Calculated properties

| crystal | space group | case | observed | functional | remark | result |
|---|---|---|---|---|---|---|
| BiAlO3 | I4/mcm | - | - | SevenNet-l3i5 (machine-learned potential) | - | volume 11.0 Å³ per atom |
| VF3 | R-3c | - | - | DFT-LDA | - | near-Fermi-level density of states (DOS, window half-width ≈ 0.4 eV) 0.632 states/eV per atom; spin polarization P close to the Fermi level 99.99 %; highest spin magnetic moment among all atomic sites 2.034 Bohr magnetons |
| LiBiZr2Se6 | Pmm2 | 1 GPa | - | DFT-LDA | doubtful: the gap is so narrow that the bands may be inverted | directionally averaged hole effective mass (harmonic mean) 0.596 m_0 |
| L12 Fe3Pt | - | - | - | SevenNet-0 (machine-learned potential) | - | Hill-averaged shear modulus G_H 29.46 GPa; modulus of elasticity (Hill average) 83.16 GPa; elastic modulus C11 164.3 GPa; elastic modulus C12 153.0 GPa; elastic modulus C44 73.42 GPa; VRH Poisson's ratio 0.412 |
| rutile SnO2 | P42/mnm | -2.4% biaxial strain in the (110) plane | unstrained SnO2 (P42/mnm): volume 11.91 Å³/atom (diffraction) | GGA-PBEsol | - | volume 11.7 Å³ per atom |
| Al3B5C | Amm2 | +1.5% biaxial strain in the (001) plane | - | GGA-PBE | - | volume 8.9 Å³ per atom |
| B2 CaCd | Pm-3m | - | - | DFT-LDA | - | near-Fermi-level density of states (DOS, window half-width ≈ 0.2 eV) 0.603 states/eV per atom; ⟨v_F⟩ 7.107 10⁵ m/s |
| Rb2PtC2 | P-3m1 | - | - | PW91 | - | calculated bandgap energy 1.10 eV |